How well do first-principles methods describe Cu3P (P63cm)?

Formation energy: experiment: -152.3 kJ/mol, or -0.3946 eV/atom (formation enthalpy, 298 K); -125 kJ/mol, or -0.325 eV/atom (formation enthalpy); -36.2 kcal/mol, or -0.392 eV/atom (formation enthalpy, 298 K); -129 kJ/mol, or -0.3342 eV/atom (formation enthalpy, 298 K, relative to white phosphorus) | calculated: DFT-r2SCAN -0.042 eV/atom; DFT-PBEsol -0.059 eV/atom; PET-OMAD-S (machine-learned potential) -0.061 eV/atom; MACE-MPA-0 (machine-learned potential) -0.026 eV/atom; r2SCAN+rVV10 -0.045 eV/atom; DFT-HSE06 -0.118 eV/atom
Volume: experiment: 12.61 Å³/atom (diffraction) | calculated: r2SCAN+rVV10 12.14 Å³/atom; DFT-r2SCAN 12.29 Å³/atom
Lattice constant a: experiment: 6.954 Å (hP24); 6.95 Å (hexagonal) | calculated: DFT-r2SCAN 6.909 Å; DFT-PBEsol 6.854 Å
Lattice constant c: experiment: 7.12 Å (hexagonal) | calculated: DFT-PBEsol 7.099 Å; DFT-r2SCAN 7.131 Å
Density: experiment: 7.147 g/cm³; 7.15 g/cm³ | calculated: r2SCAN+rVV10 7.58 g/cm³; DFT-r2SCAN 7.49 g/cm³